Calculated properties

According to PBEsol+D3(BJ), Cs2ZnGeCl6 (space group Fm-3m) has a volume of 25.4 Å³/atom.

At the PET-OMat-S (machine-learned potential) level, CaLaPtCu (space group P3m1) shows a lowest optical phonon at the zone centre (negative if imaginary) of 68.74 cm⁻¹.

At the MACE-MPA-0+D3(BJ) (machine-learned potential) level, InAlTe3 (space group P21/m) ([010]–[001] shear strain: +2.4%) shows an energy relative to the unstrained cell of 0.454 meV/atom and a shear stress of 0.186 GPa.

According to MACE-MPA-0 (machine-learned potential), ZrCuGa2 (space group P4/nmm) has a lowest optical phonon at the zone centre (negative if imaginary) of 62.00 cm⁻¹.

According to PET-OMAD-S (machine-learned potential), L12 Cu3Al (space group Pm-3m) (remark: without LO-TO splitting) has a highest zone-center phonon of 289 cm-1.

At the PBEsol level, IrIn2 (space group C2/m) shows an elastic Debye temperature of 219.0 K.

At the PBEsol level, CaMgAsH (space group P4/nmm) (remark: without LO-TO splitting) shows a highest zone-center phonon of 883 cm-1.

At the HSE06 level, galena (PbS) (space group Fm-3m) (uniaxial ε_[110] = +1%, ε_⊥ = 0) (remark: without LO-TO splitting) shows a highest zone-center phonon of 32 cm-1. In experiments on unstrained PbS (Fm-3m), the highest zone-centre phonon is 65.04 cm⁻¹ (300 K, zone-centre TO phonon).

At the r2SCAN level, K2CaCl4 (space group C2/m) (+2% (010) biaxial strain, out-of-plane dimension fixed) shows a lowest optical phonon at the zone centre (negative if imaginary) of 71.02 cm⁻¹, a mean electronic relative permittivity of 2.417 and a long-wavelength refractive index (mean over directions) of 1.555.

According to PBEsol+U, GdRu2 (space group Fd-3m) (constrained to the GdFe2 lattice) has a magnetic moment of 0.00 μB/atom. In the lab, unstrained GdRu2 (C14, P63/mmc) shows a saturation moment per atom of 2.12 μB.

At the HSEsol level, KLi2BN2 (space group I4/mmm) shows a calculated band gap of 4.34 eV.

At the mBEEF level, CaAu2AgZn2 (space group P-3m1) (remark: doubtful: it includes the strain energy of another functional's geometry) shows a formation energy of -0.49 eV/atom.

According to PBEsol, Mo5Ru3 (space group P4/mmm) (remark: without LO-TO splitting) has a highest zone-center phonon of 237 cm-1.

According to HSE06, Pt2Zn4AlSi (space group P-6m2) has a density of states within about 0.2 eV of the Fermi level of 0.128 states/eV per atom.

At the optB88-vdW level, Cd2HgZnSe2S2 (space group Pmm2) (remark: doubtful: it includes the strain energy of another functional's geometry) shows a formation energy of -0.56 eV/atom.

At the r2SCAN level, BaSrLaRuO6 (space group R3) (remark: not the ground state) shows a volume of 15.3 Å³/atom.